{"compound": "AlCu2GaO4", "space_group": "P-3m1, no. 164", "method": "vdW-DF", "calculated widest gap near the Fermi level [eV]": 1.158, "calculated gap between filled and empty levels [eV]": 1.158, "experiment": "CuAl0.5Ga0.5O2 (alloy, R-3m): band gap = 2.84 eV (optical absorption)"}
{"compound": "wurtzite ZnTe", "space_group": "P63mc", "system": "Na substituting for Zn, 1 in 18", "method": "HSE06", "calculated widest gap near the Fermi level [eV]": 2.133, "calculated gap between filled and empty levels [eV]": 0.000, "experiment": "ZnTe (P63mc): band gap = 2.3 eV (nanostructure, micro-photoluminescence of single nanowires at room temperature)"}
{"compound": "Rb3NaW2O8", "space_group": "P-3m1", "system": "H substituting for O (2-fold site), 1 in 16", "method": "HSE06", "calculated widest gap near the Fermi level [eV]": 3.486, "calculated gap between filled and empty levels [eV]": 2.135, "net spin moment of the cell [μB]": 1, "largest spin moment on one atom [μB]": 0.277}
{"compound": "MgSeTe3Zn3", "space_group": "Cm, no. 8", "system": "neutral Te monovacancy (next to 4 Zn), 32-atom cell", "method": "r2SCANh", "calculated widest gap near the Fermi level [eV]": 1.656, "calculated gap between filled and empty levels [eV]": 1.656}
{"compound": "Ag2BeSe4Si", "space_group": "I-4, no. 82", "method": "DD-r2SCANH", "calculated widest gap near the Fermi level [eV]": 2.776, "calculated gap between filled and empty levels [eV]": 2.776}
{"compound": "GeBi2Te4", "space_group": "R-3m", "system": "Hg substituting for Bi, 12.5% Hg", "method": "HSE06", "calculated widest gap near the Fermi level [eV]": 1.076, "calculated gap between filled and empty levels [eV]": 0.000, "experiment": "undoped GeBi2Te4 (R-3m): band gap = 0.2 eV"}
{"compound": "HgZnSeTe", "space_group": "P1", "system": "Cu substituting for Zn (next to 2 Se and 2 Te), 1 in 8", "method": "HSE06", "calculated widest gap near the Fermi level [eV]": 0.657, "calculated gap between filled and empty levels [eV]": 0.000}
{"compound": "aluminium orthophosphate (AlPO4)", "space_group": "Cmcm, no. 63", "system": "As at the P position, 1 in 8", "method": "DD-r2SCANH", "calculated widest gap near the Fermi level [eV]": 9.069, "calculated gap between filled and empty levels [eV]": 9.069, "experiment": "undoped AlPO4 (phase not stated): optical gap = 8.1 eV"}
{"compound": "AtBa2FO", "space_group": "C2/m, no. 12", "system": "K at the Ba position (5-fold site), 1 in 12", "method": "HSE06", "calculated widest gap near the Fermi level [eV]": 2.740, "calculated gap between filled and empty levels [eV]": 0.914, "net spin moment of the cell [μB]": 1, "largest spin moment on one atom [μB]": 0.601}
{"compound": "Cs2LiMnO4", "space_group": "Cmc21, no. 36", "method": "HSE06", "calculated widest gap near the Fermi level [eV]": 3.692, "calculated gap between filled and empty levels [eV]": 3.692, "largest spin moment on one atom [μB]": 1.634}
{"compound": "AlGa2InSb4", "space_group": "I-4, no. 82", "system": "B at the Al position, 1 in 4", "method": "HSE03", "calculated widest gap near the Fermi level [eV]": 0.590, "calculated gap between filled and empty levels [eV]": 0.590}
{"compound": "beta-trisilicon tetranitride", "system": "Pd at the Si position, 1 in 18", "method": "HISS", "calculated widest gap near the Fermi level [eV]": 3.054, "calculated gap between filled and empty levels [eV]": 2.201, "net spin moment of the cell [μB]": 2, "largest spin moment on one atom [μB]": 0.733, "experiment": "undoped Si3N4 (amorphous): band gap = 4.8 eV (photoelectron spectroscopy)"}
{"compound": "Cu2In2S6Si", "space_group": "Cc, no. 9", "system": "neutral Cu monovacancy (site 1 of 2), 44-atom cell", "method": "HSE06", "calculated widest gap near the Fermi level [eV]": 1.448, "calculated gap between filled and empty levels [eV]": 0.000, "largest spin moment on one atom [μB]": 0.255}
{"compound": "AgSe3SrY", "space_group": "P21/m, no. 11", "system": "neutral Y monovacancy, 24-atom cell", "method": "TASK", "calculated widest gap near the Fermi level [eV]": 2.360, "calculated gap between filled and empty levels [eV]": 0.000}
{"compound": "AlGaMnO4", "space_group": "Cmcm, no. 63", "method": "B1WC", "remark": "not the ground state", "calculated widest gap near the Fermi level [eV]": 2.113, "calculated gap between filled and empty levels [eV]": 2.113, "largest spin moment on one atom [μB]": 4.569}
{"compound": "1T-HfS2", "space_group": "P-3m1", "system": "Ir substituting for Hf, 1 in 9", "method": "rVV10", "remark": "doubtful: the moment doesn't fit the electron count, so bands are partly filled on this k-mesh", "calculated widest gap near the Fermi level [eV]": 1.097, "calculated gap between filled and empty levels [eV]": 0.000, "experiment": "undoped HfS2 (P-3m1): band gap = 2.0 eV (indirect)"}
{"compound": "BiSb3SeTe5", "system": "neutral Bi-on-Te antisite defect (site 3 of 5) in a sheet, 20-atom cell", "method": "PBEsol", "calculated widest gap near the Fermi level [eV]": 0.524, "calculated gap between filled and empty levels [eV]": 0.000}
{"compound": "Ba2O3Zn", "space_group": "C2/c, no. 15", "system": "Ca at the Ba position (site 1 of 2), 1 in 8", "method": "TASK", "calculated widest gap near the Fermi level [eV]": 4.576, "calculated gap between filled and empty levels [eV]": 4.576}
{"compound": "Mn2FeC6N6", "space_group": "P-31m", "system": "neutral N-on-C antisite, 30-atom cell", "method": "DD-r2SCANH", "remark": "doubtful", "calculated widest gap near the Fermi level [eV]": 2.640}
{"compound": "Hg3As2Cl2", "space_group": "P-1", "system": "neutral As vacancy, 35-atom cell", "method": "r2SCAN+D3(BJ)", "calculated widest gap near the Fermi level [eV]": 1.049, "calculated gap between filled and empty levels [eV]": 0.000}
{"compound": "Ga2In5N7", "space_group": "I-4m2, no. 119", "method": "r2SCAN0", "calculated widest gap near the Fermi level [eV]": 1.840, "calculated gap between filled and empty levels [eV]": 1.840}
{"compound": "cubic BaZrO3", "space_group": "Pm-3m", "method": "r2SCAN50", "calculated widest gap near the Fermi level [eV]": 8.127, "calculated gap between filled and empty levels [eV]": 8.127, "experiment": "band gap = 5.3 eV (cubic perovskite)"}
{"compound": "chalcopyrite copper thiogallate", "space_group": "I-42d, no. 122", "system": "Al at the Cu position, 1 in 10", "method": "PBEsol", "calculated widest gap near the Fermi level [eV]": 0.604, "calculated gap between filled and empty levels [eV]": 0.000, "experiment": "undoped CuGaS2 (I-42d): band gap = 2.33 eV"}
{"compound": "Sc2MnTiO6", "space_group": "R3", "method": "HISS", "calculated widest gap near the Fermi level [eV]": 4.203, "calculated gap between filled and empty levels [eV]": 4.203, "largest spin moment on one atom [μB]": 4.335}
{"compound": "HgSSe2Zn2", "space_group": "P3m1, no. 156", "system": "neutral S-on-Se antisite defect (next to 1 Hg and 3 Zn), 24-atom cell", "method": "r2SCAN+SOC", "calculated widest gap near the Fermi level [eV]": 0.384, "calculated gap between filled and empty levels [eV]": 0.384}
{"compound": "Ca2Cl5Rb", "space_group": "Immm, no. 71", "system": "neutral interstitial Cu atom, 32-atom cell", "method": "HSE06", "calculated widest gap near the Fermi level [eV]": 3.478, "calculated gap between filled and empty levels [eV]": 0.714, "net spin moment of the cell [μB]": 1, "largest spin moment on one atom [μB]": 0.103}
{"compound": "AlAs2In2P", "space_group": "P3m1, no. 156", "system": "Sb at the As position (site 3 of 4), 1 in 16", "method": "TPSSh", "calculated widest gap near the Fermi level [eV]": 0.911, "calculated gap between filled and empty levels [eV]": 0.911}
{"compound": "Br4Cs3Rb", "space_group": "I4/mmm, no. 139", "system": "neutral Rb self-interstitial, 32-atom cell", "method": "r2SCAN", "calculated widest gap near the Fermi level [eV]": 4.699, "calculated gap between filled and empty levels [eV]": 0.000}
{"compound": "Sr2OsO6", "space_group": "P-3", "method": "HSE06", "calculated widest gap near the Fermi level [eV]": 1.858, "calculated gap between filled and empty levels [eV]": 1.858}
{"compound": "PbSe2", "space_group": "I4/mcm", "method": "HSE06", "calculated widest gap near the Fermi level [eV]": 0.270, "calculated gap between filled and empty levels [eV]": 0.270}
{"compound": "Ge2O8TiZr", "space_group": "Cm, no. 8", "method": "HSE06", "calculated widest gap near the Fermi level [eV]": 4.589, "calculated gap between filled and empty levels [eV]": 4.589}
{"compound": "alpha-copper(II) orthovanadate", "space_group": "P-1, no. 2", "system": "Br at the O position (site 2 of 4), 1 in 16", "method": "r2SCAN+D3(BJ)-ATM", "calculated widest gap near the Fermi level [eV]": 0.488, "calculated gap between filled and empty levels [eV]": 0.000, "experiment": "undoped Cu3V2O8 (P-1): band gap = 2.18 eV (powder, diffuse reflectance)"}